DFT results

L12 Pt3In (Pm-3m), -0.8% biaxial strain in the (111) plane
functional: LDA
volume: 15.4 Å³ per atom
experiment: unstrained Pt3In (Pm-3m): volume = 15.86 Å³/atom (diffraction)

La2Ni2AlSi (lanthanum nickel aluminum silicide) (No. 99)
functional: r2SCAN
density: 5.931 g/cm³
mean distance to the nearest neighbour: 2.600 Å
lattice constant a: 4.186 Å
lattice constant c: 7.193 Å
mean distance from the Ni site to its 4 nearest neighbours: 2.394 Å

ordered Hg0.5Zn0.5Se0.5S0.5 (No. 9)
functional: HSE06
lowest optical phonon at the zone centre (negative if imaginary): 37.11 cm⁻¹

ScAgW2O8 (scandium silver tungsten oxide) (No. 119), at 7.5 gigapascals
functional: HSE06
calculated band gap: 2.72 eV